Computed values

Within AM05, Ag2CuSiO4 (I-4, no. 82) is found to have a volume of 13 Å^3/atom.
Ta2Mo5 (I4/mmm, no. 139) was studied in DFT-PBEsol, where its elastic stiffness c33 equals 448.8 GPa, its elastic stiffness c44 equals 98.48 GPa, its Voigt-Reuss-Hill Poisson ratio ν_VRH equals 0.310, its polycrystalline longitudinal sound velocity equals 5.731 km s⁻¹, its transverse wave speed c_T in a polycrystalline solid equals 3.006 km s⁻¹ and its Debye temperature from elastic wave velocities equals 398.0 K.
Ti2MnFeNi2Al2 (P-4m2) was studied in DFT-PBEsol, where its density of states within about 0.2 eV of the Fermi energy equals 0.547 states/eV per atom, its spin polarization near E_F equals 12.04 %, its highest spin moment of any atom equals 0.498 μ_B, its MAE per atom (> 0 for easy axis) equals -0.001 meV atom⁻¹, its volumetric magnetocrystalline anisotropy K_mc (positive for easy axis, negative for easy plane) equals -0.010 MJ/m³ and its local orbital moment on the most magnetic species equals 0.011 μ_B.
Within MACE-MPA-0 (machine-learned potential), Zr2WRu3Si3 (Amm2, no. 38) is found to have a bulk elastic modulus of 227 GPa.
Mg3HgTi4N8 (P1, no. 1) was studied in DFT-PBEsol, where its formation energy per atom equals -1.1 eV/atom.
Within DFT-r2SCAN, Tl2PbF2I4 (I4/mmm) (remark: doubtful) is found to have a directional harmonic mean hole mass ⟨1/m_h*⟩⁻¹ of 0.945 mₑ.
In2Al6As7Sb (P3m1, no. 156) was studied in PET-OMat-S (machine-learned potential) (remark: without LO-TO splitting), where its top zone-centre optical mode equals 359 1/cm.
NbWCN (P3m1) (at 3 GPa) was studied in SevenNet-0 (machine-learned potential), where its volume equals 11 Å^3/atom.
Within DFT-PBEsol, LaCoGe3 (I4mm, no. 107) is found to have a calculated E_g of 0.0 eV. As measured, it has a band gap of 0 eV (a metal, no gap).
C14H8Se2 (Pbca, no. 61) was studied in r2SCAN+D3(BJ), where its directional harmonic mean hole mass ⟨1/m_h*⟩⁻¹ equals 1.556 mₑ.
Within DFT-r2SCAN, Nb4P5 (I4/m, no. 87) ((001) in-plane biaxial strain of +1%) is found to have an a-axis length of 7.945 Å, a c-axis lattice parameter of 4.974 Å, a ρ_calc of 5.569 g cm⁻³, an avg. NN distance r_NN of 2.497 Å, a shortest bond length from Nb to its first coordination sphere of 2.495 Å and a largest Nb–ligand distance in the first coordination shell of 2.652 Å.
Within DFT-HSE06, Sc4RhAu2Ga (R-3m, no. 166) is found to have a bulk elastic modulus of 111 GPa.
Within DFT-PBEsol, Ta4MoIr3 (I4/mmm) (remark: without LO-TO splitting) is found to have a top zone-centre optical mode of 226 1/cm.
PdNi3Au3In3 (P3m1, no. 156) was studied in vdW-DF-C09 (remark: doubtful: the average over energy may be far from the value at the Fermi level itself, and can even change the other way), where its density of states within about 0.2 eV of the Fermi energy equals 0.535 states/eV per atom.
Within HSE06+D3, C8H10 (Pbca, no. 61) (remark: doubtful: two programs disagree under rVV10) is found to have an a-axis length of 5.859 Å and a c-axis lattice parameter of 6.946 Å. Measurements on it find a = 5.953, b = 16.743, c = 7.059 Å (150 K, diffraction, on the paper's own axes).
Within rev-vdW-DF2, Y2Pt3PdSn2 (P3m1, no. 156) is found to have a calculated E_g of 0.0 eV.